PBE0 run on monoclinic Sn₃Ge₃Se₂Te₄ (Cm, #8), pressure: 3 GPa finished: computed bandgap energy = 0.8 eV
hybrid DFT (HSE06) run on GaAl2BP4 (R3m) finished: computed bandgap energy = 1.7 eV
hybrid DFT (HSE06) run on orthorhombic ordered Sc₀.₈In₀.₂N (Immm, #71) finished: computed bandgap energy = 1.7 eV
hybrid DFT (HSE06) run on tetragonal ordered Mg₀.₅Hg₀.₅Te (P4̄m2, #115), +1% (001) biaxial strain, out-of-plane dimension fixed finished: computed bandgap energy = 1.3 eV
r2SCAN+SOC run on YSc2In3S6 (C2/m) finished: computed bandgap energy = 0.8 eV
hybrid DFT (HSE06) run on A15 niobium stannide, under uniaxial strain of -2% in the [111] direction finished: computed bandgap energy = 0.0 eV; vs experiment: unstrained Nb3Sn (A15, Pm-3n): band gap = 0 eV (a metal, no gap)
DFT (r2SCAN) run on orthorhombic GaAl₂N₃ (Immm, #71), under uniaxial strain of -1.6% in the [010] direction finished: computed bandgap energy = 3.5 eV; vs experiment: GaAl2N3 (alloy, P63mc): band gap = 4.87 eV (film, optical transmittance and reflectance)
hybrid DFT (HSE06) run on orthorhombic ordered Sc₀.₅In₀.₂₅Al₀.₂₅N (Cmmm, #65) finished: computed bandgap energy = 2.1 eV